Crystal, Space group, Case, Method, Remark, Result, observed
CsHgInI6, #149, -, DFT (LDA), -, ⟨ε∞⟩ 4.262; long-wavelength refractive index n∞ averaged over polarisation directions 2.064; softest optical mode frequency at q = 0 (negative if unstable) 17.28 1/cm, -
Hf2Si, I4/mcm, +2% uniaxial strain along [110], DFT-HSE06, -, calculated bandgap 0.0 eV, -
Zn4Si3GeN8, P1, at 6 GPa, DFT-r2SCAN, -, softest optical mode frequency at q = 0 (negative if unstable) 142.0 1/cm; ⟨ε∞⟩ 4.891; long-wavelength refractive index n∞ averaged over polarisation directions 2.212, -
SnSi5, #119, -, DFT-r2SCAN, -, me* 0.28 m₀, -
ordered Ba2Sb0.5P0.5, #123, -, DFT-r2SCAN, -, density 4.631 g cm⁻³; ⟨dNN⟩ 3.381 Å; a-axis lattice constant 5.612 Å; c lattice constant 7.993 Å; Sb-site bond length averaged over the 8 nearest neighbours 3.548 Å, -
BaSrBeAs2, #36, -, DFT-PBEsol, -, bulk modulus K 41 GPa, -
CdSbCl, #11, -, DFT-PBEsol, -, calculated bandgap 0.6 eV, -
Bi2InTe3SeCl, Cm, -, DFT-PBEsol, doubtful, ⟨ε∞⟩ 17.44; long-wavelength refractive index n∞ averaged over polarisation directions 4.176, -
SrIrCoB2, #119, -, DFT-PBEsol, -, bulk modulus K 105 GPa, -
ScTiIr2, #65, -, mBEEF, -, formation enthalpy -0.9 eV/atom, -
Hg4ZnS4Se, #160, -, DFT-r2SCAN, without LO-TO splitting, top zone-centre optical mode 312 1/cm, -
Rb2KTlI4, #10, -, DFT (LDA), -, mean atomic volume 42 Å³ per atom, -
RuPtNiAl3, #99, -, SCAN, -, density of electronic states g(E) within roughly 0.4 eV on either side of the Fermi level 0.287 states/eV per atom, -
WCu3, #25, at the lattice parameters of WAl3, r2SCAN+D3(BJ)-ATM, -, density of electronic states g(E) within roughly 0.2 eV on either side of the Fermi level 0.695 states/eV per atom; mean Fermi speed 3.043 10⁵ m/s, -
PtO2, #186, "(0001) biaxial strain, ε = +1%", rev-vdW-DF2, -, softest optical mode frequency at q = 0 (negative if unstable) 32.42 1/cm; average κL at 300 K 229.5 W/(m·K); κL perpendicular to c at 300 K 342.5 W/(m·K); directionally averaged lattice thermal conductivity at 300 K without isotope scattering 244.4 W/(m·K), -
delafossite AgAlO2, R-3m, -, DD-RSH-CAM, -, calculated bandgap 3.6 eV, "band gap 3.2 eV (3-layer polytype, powder, diffuse reflectance)"
Cu3SbSe4, #215, at the lattice parameters of Cu3AsSe4, v2-sregTM, -, density of electronic states g(E) within roughly 0.2 eV on either side of the Fermi level 0.268 states/eV per atom, -
rock salt SnP, #225, -, M06-SX, -, calculated bandgap 0.0 eV, -
15R-ZnS, #160, uniaxial strain ∥ [11-20]: +3.6%, r2SCAN+D3(BJ), -, ⟨ε∞⟩ 5.402; long-wavelength refractive index n∞ averaged over polarisation directions 2.324, "unstrained ZnS (phase not stated): electronic permittivity 5.2; unstrained ZnS (β, F-43m): refractive index 2.3 (300 K)"
K2PtCl4, #123, -, DFT-PBEsol, without LO-TO splitting, top zone-centre optical mode 335 1/cm, "highest zone-centre phonon 333 cm⁻¹ (powder, Raman)"
D023 Pd3In, -, uniaxial strain ∥ [001]: +2%, DFT-HSE06, -, mean atomic volume 16 Å³ per atom, -
CrMoCo8, P4/m, -, DFT-PBEsol, doubtful, polycrystalline transverse sound velocity 3.612 km/s; Debye temperature from elastic constants 543.2 K, -
Ba3SrAg4Se6, Cm, -, DFT-r2SCAN, without LO-TO splitting, top zone-centre optical mode 172 1/cm, -
Ta2VRu3Co3Pt3, P-1, -, HSEsol, -, calculated bandgap 0.0 eV, -
TaW4, #87, -, DFT-r2SCAN, -, a-axis lattice constant 7.139 Å; c lattice constant 3.189 Å; density 18.73 g cm⁻³; ⟨dNN⟩ 2.753 Å, -
BaCaTiSnO6, F-43m, -, HISS, -, mean atomic volume 13 Å³ per atom, -
Ta2WNbC4, #65, -, PBEsol+DMFT, -, largest persistent d-electron local moment in the paramagnet 0.072 μB; maximum short-time (τ = 0) d-shell moment 1.651 μB; quasiparticle mass enhancement 1.019, -
Al7As6Sb, #160, -, PET-OMAD-S+D3(BJ) (machine-learned potential), without LO-TO splitting, top zone-centre optical mode 388 1/cm, -
Ba4PBiO, #107, [100]–[001] shear strain: +2.25%, PBEsol+D3(BJ), -, calculated bandgap 0.5 eV, -
Mg4Co3PtSb4, #215, -, HISS, -, mean atomic volume 18 Å³ per atom, -
BaIr2Cu, R3m, -2.4% biaxial strain in the (0001) plane, r2SCAN-L, -, calculated bandgap 0.0 eV, -
CaLaNb2O6, #155, -, DFT-HSE06, -, formation enthalpy -2.8 eV/atom, -